{"compound": "HfSeTe", "system": "tellurium-site arsenic (As_Te) in a sheet, 25% As", "method": "DFT (PBEsol)", "thickness t measured between outermost atomic centres [Å]": 3.444, "doped-site bond distance d_avg, averaged over the 3 nearest neighbours [Å]": 2.658, "per-atom area change ΔA/A_0 [%]": -2.967}
{"compound": "NbSe8W3", "space_group": "P-6m2", "system": "selenium-site arsenic (As_Se) (site 2 of 4), 1 in 24", "method": "GFN1-xTB (tight binding)", "average DOS within approximately ±0.4 eV of the Fermi level [states/eV per atom]": 0.476}
{"compound": "Al2In2N3P", "space_group": "Pmm2", "system": "aluminum-site lead (Pb_Al) (next to 2 N), 1 in 8", "method": "DFT (PBEsol)", "average DOS within approximately ±0.4 eV of the Fermi level [states/eV per atom]": 0.155}
{"compound": "Zr2PtNi", "space_group": "P21/m", "system": "(010) surface, 8.4 Å film", "method": "DFT (PBE)", "surface energy per unit area [J m⁻²]": 1.81}
{"compound": "ordered Zr0.5Ti0.5N", "space_group": "P-6m2", "method": "DFT (PBEsol)", "remark": "doubtful", "⟨v_F⟩ [10⁵ m/s]": 4.292}
{"compound": "BrCs2I5Sn", "space_group": "I4mm", "system": "tin-site antimony (Sb_Sn), 1 in 4", "method": "DFT (PBEsol)", "remark": "doubtful: the moment doesn't fit the electron count, so bands are partly filled on this k-mesh", "calculated maximum gap around the Fermi energy [eV]": 1.271, "calculated energy of the lowest unoccupied state relative to the highest occupied state [eV]": 0.000, "expt.": "BrCs2I5Sn (alloy, Fm-3m): band gap = 1.38 eV (film, optical absorption edge)"}
{"compound": "AsIn3P2", "space_group": "P3m1", "system": "indium-site cadmium (Cd_In) (next to 3 As and 1 P), 1 in 12", "method": "DFT (PBE)", "remark": "doubtful", "lattice parameter c [Å]": 10.48}
{"compound": "ordered CdSe0.4Te0.6(010) slab", "space_group": "Cm", "system": "6.9 Å film", "method": "hybrid DFT (HSE06)", "calculated E_gap [eV]": 2.22, "expt.": "bulk CdSe0.4Te0.6 (alloy): band gap = 1.32 eV (minimum of gap versus composition)"}